| Crystal | Symmetry | System | measured | Theory | Remark | Result |
|---|---|---|---|---|---|---|
| rhombohedral MgPbSeTe | #160 | - | - | r²SCAN | - | lowest zone-centre optic mode frequency (negative when imaginary) 57.21 cm^-1 |
| monoclinic AlGaZn2Ca | #5 | - | - | PET-OMat-S (machine-learned potential) | - | atomic volume 19.5 Å3/atom |
| trigonal InSrP | #156 | - | - | PET-OMat-S (machine-learned potential) | - | E_form -0.68 eV atom⁻¹ |
| tetragonal Pd4PtNiMg6 | #139 | -0.8% uniaxial strain along [001] | - | PBEsol | without LO-TO splitting | maximum zone-center phonon frequency (no LO-TO splitting) 328 cm^-1 |
| trigonal Zn2MgO3 | #156 | +1.5% biaxial strain in the (0001) plane | - | r²SCAN | - | energy relative to the unstrained structure 4.079 meV atom⁻¹; average of the two in-plane principal stresses (tension taken as positive) 3.878 GPa |
| orthorhombic Cu2GeS3 (copper germanium sulfide) | #44 | -2.25% uniaxial strain along [010] | - | vdW-DF-cx | - | atomic volume 18.4 Å3/atom |
| hexagonal Co3SnGe2 | #191 | - | - | LDA | - | atomic volume 13.9 Å3/atom |
| orthorhombic MnAl (manganese aluminum) | #63 | - | - | HSE06 | - | atomic volume 15.6 Å3/atom |
| rhombohedral CdS (cadmium sulfide) | #160 | +1.5% biaxial strain in the (0001) plane | - | r²SCAN | - | energy relative to the unstrained structure 3.337 meV atom⁻¹; average of the two in-plane principal stresses (tension taken as positive) 1.391 GPa |
| tetragonal NiKF2Cl2 | #123 | - | - | r²SCAN | without LO-TO splitting | maximum zone-center phonon frequency (no LO-TO splitting) 494 cm^-1 |
| tetragonal PdRh2Hf | #123 | - | - | r²SCAN | - | DOS within ~0.2 eV of EF 0.875 states/eV per atom; average electron speed at the Fermi level 3.909 10⁵ m/s; Drude plasma energy ħω_p averaged over directions 5.434 eV; ab-plane unscreened plasma frequency 5.543 eV; bare c-axis plasma frequency ωp,c 5.210 eV; ρ0λ averaged over transport directions 8.349 10⁻¹⁶ Ω m² |
| BaSrPdAg | Amm2 | - | - | HSE06 | - | DOS within ~0.2 eV of EF 0.451 states/eV per atom; average electron speed at the Fermi level 5.529 10⁵ m/s; Voigt–Reuss–Hill shear modulus 14.16 GPa; VRH-averaged elastic modulus E 36.31 GPa; Hill-averaged Poisson ratio 0.283; polycrystalline longitudinal elastic wave velocity vl 2.872 km s⁻¹ |
| orthorhombic CdSrBaAs2 | #36 | -1% biaxial strain in the (001) plane | - | r²SCAN | without LO-TO splitting | maximum zone-center phonon frequency (no LO-TO splitting) 178 cm^-1 |
| rhombohedral Mn4HgS2Te3 | #160 | - | - | HISS | not the ground state | largest local magnetic moment (spin contribution) 4.675 Bohr magnetons |
| orthorhombic NbTaMo2C4 | #25 | on the lattice of Ti2TaNbC4 | - | HSE06 | - | calculated VBM–CBM gap 0.00 eV |
| tetragonal GaLaLi2O4 | #121 | - | - | HSEsol | - | calculated minimum vertical band gap 6.087 eV; directional harmonic mean hole mass ⟨1/mh*⟩⁻¹ 1.677 mₑ; Voigt–Reuss–Hill shear modulus 55.43 GPa; VRH-averaged elastic modulus E 145.1 GPa; elastic stiffness constant C11 255.3 GPa; elastic stiffness constant C12 83.80 GPa |
| trigonal Hf3S4Te2 | #156 | - | - | HSE06+D3(BJ) | - | DOS within ~0.2 eV of EF 0.146 states/eV per atom; Voigt–Reuss–Hill shear modulus 29.35 GPa; VRH-averaged elastic modulus E 70.98 GPa; elastic stiffness constant C11 121.9 GPa; elastic stiffness constant C12 20.44 GPa; elastic stiffness constant C13 12.88 GPa |
| TaCoIr2 | I-4m2 | - | - | HSE06 | without LO-TO splitting | maximum zone-center phonon frequency (no LO-TO splitting) 204 cm^-1 |
| Ca3Zn3BiSb2H3 | R3 | - | - | M11-L | - | calculated VBM–CBM gap 1.71 eV |
| Ni3S | Cmcm | +3% biaxial strain in the (001) plane | - | r²SCAN | without LO-TO splitting | maximum zone-center phonon frequency (no LO-TO splitting) 416 cm^-1 |
| Ba2MgF6 | I4/mmm | - | - | B1WC | - | calculated VBM–CBM gap 8.66 eV |
| orthorhombic Pd2CaSrO6 | #38 | - | - | r²SCAN | doubtful | average high-frequency dielectric constant 8.403; mean long-wavelength refractive index 2.899 |
| monoclinic Cd3Mg2Se3S2 | #8 | - | - | r²SCAN | - | average high-frequency dielectric constant 5.134; mean long-wavelength refractive index 2.266 |
| MgSiO3 post-perovskite | Cmcm | +3.38% shear strain between [010] and [100] | unstrained MgSiO3 (R-3): highest zone-centre phonon = 802 cm⁻¹ (powder, 293 K, Raman spectroscopy) | PBEsol | without LO-TO splitting | maximum zone-center phonon frequency (no LO-TO splitting) 805 cm^-1 |